Simulation summary

| formula | space group | case | theory | result | observed |
|---|---|---|---|---|---|
| orthorhombic ScYAl2O6 | Imm2, No. 44 | - | HSE06 | computed smallest direct gap 5.629 eV | - |
| SnHfO4 | P-421m | - | r²SCAN+rVV10 | effective mass of electrons 0.42 mₑ | - |
| orthorhombic MnCoNi2 | Pmm2, No. 25 | - | PBEsol | lattice constant a 3.478 Å; b lattice parameter 3.496 Å; cell length c 10.42 Å; theoretical density 9.092 g/cm3; average distance from each atom to its closest neighbor 2.448 Å; shortest Ni nearest-neighbour distance 2.443 Å | - |
| monoclinic ordered ReS1.25Se0.75 | Pm, No. 6 | - | PBE+D3(BJ) | shortest Re nearest-neighbour distance 2.362 Å; longest Re bond length in the first coordination shell 3.052 Å | - |
| antifluorite Mg2Pb | - | - | mBJ | computed VBM–CBM gap 0.20 eV | - |
| Heusler LiAg2In | Fm-3m | - | LDA | volume per atom 16.6 A^3/atom | volume = 17.72 Å³/atom (diffraction) |
| cubic TaCd3 | Pm-3m, No. 221 | biaxially strained by -1% in the (001) plane | r2SCAN | N(E) within ~0.2 eV of EF 0.349 states/eV per atom; average vF 5.568 10⁵ m/s; strain energy 2.235 meV/atom; direction-averaged in-plane stress σip (positive for tension) -1.733 GPa | - |
| inverse spinel CdIn2O4 | Imma, No. 74 | biaxially strained by -0.75% in the (001) plane | MACE-MPA-0 (machine-learned potential) | strain energy 0.675 meV/atom; direction-averaged in-plane stress σip (positive for tension) -1.012 GPa | - |
| Mg2TiSiO6 | R3 | - | r2SCAN | mh* (harmonic average over directions) 1.657 mₑ | - |
| monoclinic Ag3FeP2O8 | C2/m, No. 12 | - | PBE+U | E_form -1.81 eV/atom | - |
| Cr | Im-3m | at 9 GPa | LDA | volume per atom 10.6 A^3/atom | Cr (Im-3m) at ambient pressure: volume = 11.99 Å³/atom (diffraction) |
| Bi2RuAlO6 | P4/mmm | - | MACE-MPA-0 (machine-learned potential) | min. optical phonon freq. at Γ (imag. as negative) -253.4 cm-1 | - |
| Mo2ReS3Se3 | - | atomically thin sheet, +2% equibiaxial in-plane strain | PBE | average distance from each atom to its closest neighbor 2.450 Å; thickness excluding van der Waals radii 3.314 Å; shortest Re nearest-neighbour distance 2.411 Å; longest Re bond length in the first coordination shell 2.545 Å | - |
| TiIr3O8 | P2/m | +3% uniaxial strain along [001] | PBE | N(E) within ~0.4 eV of EF 0.401 states/eV per atom | - |
| tetragonal Pb2ZrHfO6 | P4mm, No. 99 | - | mBJ | mh* (harmonic average over directions) 0.674 mₑ | - |
| tetragonal Co3Ni3Sb2 | P4mm, No. 99 | ε_[100] = +1%, uniaxial | PBEsol | net magnetization 0.14 μB/atom | - |